Calculated properties

Compound	Symmetry	experimental value	Functional	Cell volume per atom [Å^3/atom]
Cs$_2$LuS$_8$Si$_2$Y	P1, no. 1	-	r²SCAN	26.9
Tl3Ru4O14	C2	-	r²SCAN	12.6
C$_7$Y$_4$	P2$_1$/c, no. 14	-	r²SCAN+rVV10	14.4
Ir2AgP2Cl	P4mm	-	r²SCAN	23.1
Mn$_{15}$N$_{16}$Tc	Im$\bar{3}$m, no. 229	-	r²SCAN	9.2
O$_{17}$Ti$_9$	Cm, no. 8	O17Ti9 (P-1): volume = 10.45 Å³/atom (diffraction)	r²SCAN	11.3
BeCu$_2$GeSe$_4$	I$\bar{4}$2m, no. 121	-	r²SCAN+rVV10	20.0
Fe$_4$P$_2$Sc	P4$_2$/mnm, no. 136	-	r²SCAN	13.0